Calculated properties

| Compound | Symmetry | System | Theory | Remark | Result | lab value |
|---|---|---|---|---|---|---|
| monoclinic Li3Tl2Br5 | C2/m | - | PBEsol | - | calculated smallest direct gap 3.161 eV | - |
| tetragonal tetrabromosilane | I-42m | under 2 GPa | evGW@r²SCAN | - | calculated smallest direct gap 7.540 eV | - |
| rhombohedral ordered W0.5Mo0.5O3 | R3m | under 8 GPa | AM05 | - | calculated smallest direct gap 2.042 eV | - |
| monoclinic calcium pyroniobate | C2/m | - | HSE06 | - | calculated smallest direct gap 5.786 eV | - |
| Cu2ZnSiS4 | Pc | - | ωB97X | - | calculated smallest direct gap 7.878 eV | Cu2ZnSiS4 (wurtz-stannite, Pmn21): smallest direct gap 3.39 eV (single crystal, E perpendicular to c, extrapolated to 0 K, piezoreflectance) |
| tetragonal beryllium telluride | P4_2/mnm | - | HISS+SOC | - | calculated smallest direct gap 2.863 eV | BeTe (F-43m): smallest direct gap 4.2 eV |
| monoclinic AuGaS2 | Cc | - | rSCAN | - | calculated smallest direct gap 2.088 eV | - |
| In2GaN3 | P-3m1 | -2% biaxial strain in the (0001) plane | GLLB-SC | - | calculated smallest direct gap 1.460 eV | - |
| ZrTiO4 | C2 | - | GW (G₀W₀@PBE) | - | calculated smallest direct gap 4.718 eV | ZrTiO4 (alloy, Pbcn): band gap 3.65 eV (diffuse reflectance at room temperature) |
| trigonal ordered In0.5Ga0.5S0.5Te0.5 | P-3m1 | under biaxial strain of -1.5% in the (0001) plane, other dimensions fixed | HSE06+D3(BJ) | - | calculated smallest direct gap 0.399 eV; E_strain 3.954 meV per atom; average of the two in-plane principal stresses (tension taken as positive) -1.648 GPa | - |
| tetragonal TlInSeCl6 | I-4 | -0.8% strain applied along the [001] axis | evGW@r²SCAN | - | calculated smallest direct gap 4.636 eV | - |
| orthorhombic CaMg2CdO4 | Cmmm | - | DD-RSH-CAM | - | calculated smallest direct gap 5.991 eV | - |
| ZnTiF6 | Fm-3m | -1.5% biaxial strain in the (001) plane | HSE06 | - | calculated smallest direct gap 6.575 eV | - |
| monoclinic tungsten(III) fluoride | C2/m | +2.4% (001) biaxial strain | rVV10 | - | calculated smallest direct gap 0.554 eV | - |
| In4GaAl3P8 | I-4m2 | - | HSE06 | - | calculated smallest direct gap 2.151 eV; harmonic mean of the directional hole effective masses 0.262 m_e | - |
| rhombohedral Be2Zn3S2Se3 | R3m | - | HSE06 | - | calculated smallest direct gap 3.033 eV; harmonic mean of the directional hole effective masses 0.395 m_e | - |
| tetragonal AgIn5Te8 | P-42m | - | SCAN | - | calculated smallest direct gap 0.588 eV | AgIn5Te8 (alloy, I-42m): band gap 0.99 eV (UV-vis absorption) |
| CaBi2S4 | R-3m | - | M05 | - | calculated smallest direct gap 2.891 eV | - |
| tetragonal ZnGa2SnN4 | I-42m | - | HSE06 | - | calculated smallest direct gap 1.906 eV | - |
| cubic calcium magnesium silicide | F-43m | - | DD-r²SCANH | - | calculated smallest direct gap 1.741 eV | CaMgSi (Pnma): band gap 0.26 eV (photoemission) |
| monoclinic ZnCd2Al3Bi3Se3 | Cm | - | r²SCAN | doubtful: the gap is so narrow that the bands may be crossed or inverted | calculated smallest direct gap 0.018 eV | - |
| tetragonal BeCd3Se4 | I-42m | - | HISS+SOC | - | calculated smallest direct gap 2.270 eV | - |
| Mg7Se2Te5 | R3m | - | r²SCAN | - | calculated smallest direct gap 2.483 eV | - |
| RbSc2F7 | Cmmm | - | HSE06 | - | calculated smallest direct gap 8.315 eV | - |